Calculated properties

Within DFT (r2SCAN), rhombohedral Pb2Hg3S4Se in R3m, no. 160 (keeping the Pb2Cd3S4Se lattice) (remark: doubtful: the gap is so narrow that the bands may be crossed or inverted) is found to have a calculated E_g (direct) of 0.134 eV.
triclinic SeS in P1, no. 1 (ε_biax = +1% in the (001) plane) was studied in DFT (LDA), where its calculated E_g (direct) equals 1.927 eV.
Within DFT-PBEsol, orthorhombic strontium phosphide SrP6 in Fddd, no. 70 (pressurized to 1 GPa) is found to have a distance from Sr to its farthest first-shell neighbor of 3.212 Å and a volume change of -2.223 %.
CrRuIr2 in P4/mmm was studied in MACE-MPA-0 (machine-learned potential), where its softest optical mode frequency at q = 0 (negative if unstable) equals 107.1 1/cm.
Within DFT (LDA), CaPtInSn in Cmc21 (at 2 GPa) is found to have a volume per atom of 21.1 Å^3/atom.
When MgV2O6 (C2/m) is measured, the formation enthalpy is -2200 kJ/mol (298 K, Kubaschewski's thermochemical tables). trigonal magnesium vanadium oxide MgV2O6 in P-31m, no. 162 was studied in DFT (r2SCAN), where its formation energy equals -2.62 eV/atom.
tetragonal intermetallic Zr2CoIn8 in P4/mmm, no. 123 was studied in rVV10 (remark: doubtful: it includes the strain energy of another functional's geometry), where its formation energy equals -0.09 eV/atom.
Within PBEsol+SOC, MgMnSe2 in P-4m2 is found to have a magnetic moment of 1.25 μB per atom.
Within DFT (r2SCAN), PtRhNiAl3 in P4mm is found to have a formation energy of -0.93 eV/atom.
Within AM05, Sr4SbAsBr2 in I-4m2 is found to have a volume per atom of 34.2 Å^3/atom.
Within DFT (r2SCAN), IrCoGa2 in P4/mmm is found to have an a of 2.943 Å, a unit-cell edge length c of 5.908 Å, a ρ of 12.68 g cm⁻³ and a mean distance to the closest neighbouring atom of 2.521 Å.
monoclinic La2NSeF in C2/m, no. 12 was studied in PET-MAD-S 1.6 (machine-learned potential), where its volume per atom equals 22.2 Å^3/atom.